First-principles data

ZnS [P63mc], +1% uniaxial strain along [1-100] by PET-OMAD-S (machine-learned potential) => average volume per atom 19.3 A^3/atom [experiment: unstrained ZnS (16-layer polytype, P63mc): volume = 19.78 Å³/atom (diffraction)]
CaScAu2Ga2 [P-3m1], at 4 GPa by r²SCAN+SOC => average volume per atom 19.1 A^3/atom
WSSe [No. 160] by BEEF-vdW => average volume per atom 20.9 A^3/atom
MoCa$_{2}$O$_{5}$ [No. 5], at 6 GPa by DFT (r2SCAN) => average volume per atom 14.0 A^3/atom
Sn$_{2}$Si$_{3}$ [No. 44], at 6 GPa by GFN1-xTB (tight binding) => average volume per atom 24.2 A^3/atom
Ga$_{5}$InP$_{4}$As$_{2}$ [No. 1] by hybrid DFT (HSE06) => average volume per atom 22.0 A^3/atom
Pt$_{2}$SeS [No. 69] by OFR2 => average volume per atom 19.9 A^3/atom
NbScMg$_{2}$O$_{6}$ [No. 12] by MACE-MPA-0 (machine-learned potential) => average volume per atom 11.6 A^3/atom